Computed values

SrHgI in R-3m, #166
functional: r²SCAN
magnetic moment: 0.00 μB per atom

Dy2GeMoO8 in I-4m2, #119
functional: r²SCAN
remark: 4f moments left out
magnetic moment: 0.00 μB per atom

Ba2PtAg(001) slab in Pmmn, #59
functional: r²SCAN
surface energy: 0.28 J/m²

LuRuSi in P4/nmm, #129
functional: r²SCAN
density: 9.20 g/cm³
energy above competing phases: 31 meV/atom
cohesive energy: 5.94 eV/atom
states at Fermi level: 0.52 per eV per atom

Al2O3: α-Al2O3 with 1 Cl and 1 N added, and 3 O removed, structure a83b89
functional: r²SCAN
energy from the start: -0.26 eV

RuMo2Se4 in P-1, #2
functional: r2SCAN+rVV10
magnetic moment: 0.00 μB per atom

La3InB(110) slab in Pm-3m, #221
functional: r2SCAN+rVV10
work function: 2.36 eV

EuScSb in I4/mmm
functional: r2SCAN+rVV10
volume: 28.1 Å³ per atom

Cs2NaAgH4 in I-4, #82
functional: r²SCAN
static permittivity that screens a point charge: 13.2

Ca2CdF6 in Immm, #71
functional: r²SCAN
electronic permittivity by r2SCAN: 2.33

lone Sn in polar HfO2 at Δμ(O) = −3 eV
functional: HSE06
remark: Fermi level 2 eV below the conduction edge
formation energy: 0.513 eV

ThNiCuGe2 in I-4m2
functional: r²SCAN
density: 9.70 g/cm³
energy above competing phases: 6 meV/atom
cohesive energy: 5.08 eV/atom
states at Fermi level: 0.34 per eV per atom

B2TeSe in P-3m1, #164
functional: HSE06+D3
formation energy: 0.01 eV per atom

LiSr4B3N6 in Im-3m, #229
functional: r²SCAN
density: 3.81 g/cm³
energy above competing phases: -39 meV/atom
cohesive energy: 5.28 eV/atom
lab value: density 3.797 g/cm³ (cubic, X-ray density)

InP (dopant: Cd, dopant density: 1×10¹⁵/cm³, applied strain: +0.5%)
functional: effective-mass theory with HSE06 parameters and dopant level
remark: the next with an even envelope
splitting to the next level: 24.3 meV

KLaTe2(10-14) slab in R-3m, #166
functional: HSE06, with the vacuum from r2SCAN+rVV10
ionisation energy by HSE06: 5.10 eV
electron affinity by HSE06: 2.90 eV

LiLuO2 in R-3m
functional: r²SCAN
formation energy: -3.09 eV per atom

Hg2Zr5N4(0001) slab in R-3m, #166
functional: r²SCAN
work function: 4.40 eV

half-Heusler ZrCoSb in F-43m, (110) surface
functional: learned potential, on a structure that it relaxed and DFT didn't
adsorption energy of C by a learned potential, which relaxed the structure: 2.67 eV
adsorption energy of CH3 by a learned potential, which relaxed the structure: -0.47 eV
adsorption energy of C less that of CH3 by a learned potential, which relaxed the structure: 3.14 eV

vacancy-ordered double perovskite Rb2PtI6
functional: HSE06
computed band gap: 1.02 eV
lab value: optical gap 1.33 eV (powder)

⅓ Cl + ⅓ F + ⅓ H on diamond (111) at +1% strain
functional: our DFT code (r2SCAN)
ionisation potential: 6.23 eV
electron affinity: 1.92 eV

marcasite-type RuP2 in Pnnm
functional: r2SCAN+rVV10
formation energy: -0.70 eV per atom

Rb3BS3 in P21/c, #14
functional: HSE06
computed least direct gap: 3.73 eV

Cu2O (dopant: N, doping density: 10^18/cm³, growth: 750 °C at anion share 0.8)
functional: VASP (PBEsol with hybrid band edges)
acceptor level: 0.512 eV
log10 of the compensating charge per cm³: 18.73

ZrTe5 in Cmcm
functional: r2SCAN+rVV10
density: 5.95 g/cm³
energy above competing phases: -19 meV/atom
cohesive energy: 3.66 eV/atom
states at Fermi level: 0.03 per eV per atom
lab value: density 6.079 g/cm³ (298 K, pycnometry)

EuPd3 in Pm-3m, #221
functional: r²SCAN
volume: 17.9 Å³ per atom

Tl2Zn3Ga4S12 in I-4
functional: HSE06
computed least direct gap: 2.46 eV

LiLaSb2 in P4/nmm, #129
functional: r2SCAN+rVV10
formation energy: -1.06 eV per atom

GaTeCl in Pnnm, #58
functional: vdW-DF-cx
formation energy: -0.74 eV per atom

Li2SrCaN2 in P21/m, #11, species: Li
functional: r²SCAN
energy to give off solid Li: 0.47 eV per Li atom
mass that the first step gives off as Li: 4.1 %

solid solution of 10 mol% SnSe in SnS, Na-doped at a level of 10^18.55 cm⁻³, grown under hydrogen (10^−1.5 bar, 400 °C, anion share 1) and thermally annealed at 400 °C
functional: our DFT code (r2SCAN)
remark: hydrogen from H2 or its compound with the anion, whichever gives it the lower chemical potential; in holes, at the solubility limit
log10 of the doping limit per cm³: 20.30

H–Si(NH)–O–Si(O)–OCH3 dimers at +2% strain
functional: PBE
strain and crowding energy: 1.19 eV per dimer
ionisation energy: 3.94 eV